DFT results

1. tetragonal NbRu: r²SCAN heat of formation -0.23 eV atom⁻¹
2. GeS$_{2}$ (space group I$\bar{4}$2d): rev-vdW-DF2 mass density 3.20 g cm⁻³, energy relative to competing phases -81 meV atom⁻¹ [experimental value: GeS2 (phase not stated): density 2.94 g/cm³ (287 K)]
3. HoBiO3 (space group R3c): r²SCAN average volume per atom 15.7 Å³ per atom
4. Zn$_{2}$NiTa$_{2}$O$_{8}$ (space group C2/c), temperature: 300, mass of: Zn, mass: 24.3: Boltzmann equation in r²SCAN+U, with Zn's mass set to 24.3 (remark: without scattering by spins) lattice thermal conductivity along the b axis at 300 K (BTE, r2SCAN+U) with the atomic mass of one element modified 4.58 W/mK, κ$_{L}$ along c at 300 K (r2SCAN+U BTE, modified mass for one element) 6.55 W/mK
5. PaSc(10$\bar{1}$1) (space group P$\bar{6}$m2): r²SCAN+rVV10 E$_{surf}$ 1.68 J m⁻²
6. Gd$_{3}$YO$_{6}$ (space group R$\bar{3}$): r²SCAN (remark: without LO-TO splitting) maximum zone-center phonon frequency (no LO-TO splitting) 605 cm⁻¹
7. In$_{4}$GeSb$_{2}$Te (space group I$\bar{4}$2m): r²SCAN bulk modulus B$_{0}$ 43 GPa
8. Li$_{6}$WN$_{4}$ (space group P4$_{2}$/nmc): HSE06+D3 average volume per atom 9.2 Å³ per atom
9. Sc$_{2}$Au$_{3}$Ga$_{5}$ (space group Ibam): r²SCAN bulk modulus B$_{0}$ 107 GPa
10. Hg2ZnSe3 (space group Imm2), temperature: 300: r²SCAN+rVV10 (remark: without scattering by electrons) max. principal κ$_{L}$ (300 K, BTE, r2SCAN) 0.86 W/mK, direction-averaged phonon thermal conductivity of the isotopically pure crystal at 300 K from the Boltzmann transport equation with r2SCAN 0.59 W/mK, lattice contribution to the thermal conductivity along a at 300 K (Boltzmann transport, r2SCAN functional) 0.86 W/mK, r2SCAN lattice thermal conductivity κ$_{L}$ in the b direction at 300 K from the phonon Boltzmann equation 0.43 W/mK, κ$_{ph}$ ∥ c (300 K, BTE, r2SCAN) 0.49 W/mK
11. IrCu$_{2}$Ga$_{7}$ (space group P4/mnc): r²SCAN bulk modulus B$_{0}$ 116 GPa
12. Hf$_{3}$Nb$_{2}$Ga$_{3}$ (space group P6$_{3}$/mcm): r²SCAN, at 300 K with vibrations vibrationally corrected r²SCAN volume at 300 K 18.50 Å³ per atom [experimental value: volume 18.30 Å³/atom (diffraction)]
13. MgS$_{2}$O$_{7}$ (space group P$\bar{1}$): r²SCAN average volume per atom 13.5 Å³ per atom
14. Hf6C (space group R-3), (0001) surface: r²SCAN WF 4.42 eV
15. Nd2RuAl3 (space group P63/mmc), (10-10) surface: r²SCAN+rVV10 E$_{surf}$ 1.40 J m⁻²
16. Li$_{2}$FeScSi$_{4}$O$_{12}$ (space group C2): r²SCAN+U lowest optical phonon frequency at Γ 86 cm⁻¹